First-principles data

Within HSE06@PBE, the (100) facet of t-zirconia (film thickness 3.6 Å) is found to have a calculated band gap of 5.39 eV. Measurements on bulk ZrO2 (tetragonal, P42/nmc) find a band gap of 5.78 eV (direct).
Within HSE, Al5PAs4 (space group I-4m2) is found to have a calculated band gap of 2.12 eV.
Within GLLB-SC, a two-dimensional crystal of alpha-germanium selenide (space group #62) (2L) is found to have a calculated band gap of 1.76 eV. Experimentally, GeSe (Pnma) has a band gap of 1.26 eV (nanostructure, 4 layers, diffuse reflectance).
GdFeO3-type lanthanum titanium trioxide was studied in GGA-PBE, where its calculated band gap equals 0.00 eV. In the lab, it shows a band gap of 0.2 eV (orthorhombic perovskite, Pbnm).
The (11-20) facet of ScCdInO4 (space group #160) (film thickness 8.5 Å) was studied in PBE0+D3(BJ)-ATM, where its calculated band gap equals 3.85 eV.
Within HSE06@PBE, tantalum pentoxide (space group #55) is found to have a calculated band gap of 4.83 eV. In the lab, Ta2O5 (phase not stated) shows a band gap of 4.0 eV (approximate).
Ga4Al2SbP2N3 (space group #6) was studied in HSE, where its calculated band gap equals 0.00 eV.
Within HSE06@PBE, ordered Mg0.5Zn0.5Cl2 (space group #12) is found to have a calculated band gap of 5.86 eV.
A two-dimensional crystal of manganese disulfide (space group #2) (1 ML) was studied in r2SCAN+D3(BJ), where its calculated band gap equals 0.79 eV. As measured, bulk MnS2 (Pa-3) has a band gap of 2.0 eV (approximate value quoted from Zhou et al.).
Within revPBE, a two-dimensional crystal of ordered W0.5Mo0.5Te2 (space group #31) (3L) is found to have a calculated band gap of 0.00 eV.
The (001) facet of orthorhombic dimolybdenum carbide (film thickness 10.4 Å) was studied in GGA-PBEsol, where its calculated band gap equals 0.00 eV. Measurements on bulk Mo2C (alpha-Mo2C, orthorhombic, Pbcn) find a band gap of 0 eV (a metal, no gap).
Within PBE+D3(BJ), Na4B2O5 (space group #15) is found to have a calculated band gap of 3.70 eV.
ZnCd3O4 (space group P-43m) was studied in PBEsol+D3(BJ), where its calculated band gap equals 0.00 eV. Measurements on ZnCd3O4 (alloy, Fm-3m) find an optical gap of 2.8 eV.
Within r²SCAN, the (010) facet of ScIn2AlN4 (space group #8) (film thickness 5.1 Å) is found to have a calculated band gap of 1.22 eV.
A two-dimensional crystal of ordered Ta0.75Nb0.25S2 (space group #164) (1 ML) was studied in r2SCAN+D3(BJ), where its calculated band gap equals 0.00 eV.
Within revPBE, the (11-20) facet of In3AsSb2 (space group #156) (film thickness 9.0 Å) is found to have a calculated band gap of 0.88 eV.
Cd4SeS3 (space group P-43m) was studied in SCAN, where its calculated band gap equals 1.31 eV.
Within SCAN, the (110) facet of PbSn4Te5 (space group #139) (film thickness 12.9 Å) is found to have a calculated band gap of 0.58 eV.
LiInTa2N4 (space group #22) was studied in WC, where its calculated band gap equals 0.00 eV.
The (11-20) facet of wurtzite aluminum phosphide (film thickness 9.7 Å) was studied in PBE0@PBE, where its calculated band gap equals 3.26 eV. As measured, bulk AlP (F-43m) has a band gap of 2.5 eV (0 K).
Na2SrCdSb2 (space group #26) was studied in GGA-PBEsol, where its calculated band gap equals 0.20 eV.
A two-dimensional crystal of In3AlGa2S3Se3 was studied in PBE0@PBE, where its calculated band gap equals 3.41 eV.
In2Al2GaAs4Sb (space group Cm) was studied in GGA-PBEsol, where its calculated band gap equals 0.36 eV.
Al2GaPAs2 (space group #44) was studied in rev-vdW-DF2, where its calculated band gap equals 1.52 eV.
Within GLLB-SC, GaBP2 (space group #115) is found to have a calculated band gap of 0.68 eV.
The (010) facet of ordered In0.75Ga0.25P (space group #8) (film thickness 4.1 Å) was studied in HSE06@PBE, where its calculated band gap equals 2.67 eV. Experimentally, In0.75Ga0.25P (P63mc) has a band gap of 1.6 eV (nanostructure, 10 K, photoluminescence assigned to band-to-band emission).
Within GGA-PBEsol, a sheet of VSe2 (space group P-3m1) (2 layers) is found to have a calculated band gap of 0.00 eV.
Within HSE06@PBE, ordered Ga0.5Al0.5Sb (space group #115) is found to have a calculated band gap of 1.00 eV.
Within optB88-vdW, Si4GeC3 (space group #215) is found to have a calculated band gap of 0.00 eV.
Within HSE06@PBE, the (11-20) facet of 2H-gallium phosphide (film thickness 15.3 Å) is found to have a calculated band gap of 2.08 eV. Measurements on GaP (P63mc) find a band gap of 2.19 eV (nanostructure, film, 10 K, photoluminescence excitation).
The (10-10) surface of wurtzite GaN (space group P63mc) (11.0 Å film) was studied in RPBE, where its calculated band gap equals 1.75 eV. Measurements on bulk GaN (wurtzite, P63mc) find a band gap of 3.4 eV (at Γ).
Within r²SCAN, CaZn2Sb2 (space group #164) (remark: doubtful: so small a gap may close between the k-points) is found to have a calculated band gap of 0.03 eV. In experiments on it, the band gap is 0.26 eV (polycrystal, thermal gap from the Seebeck maximum).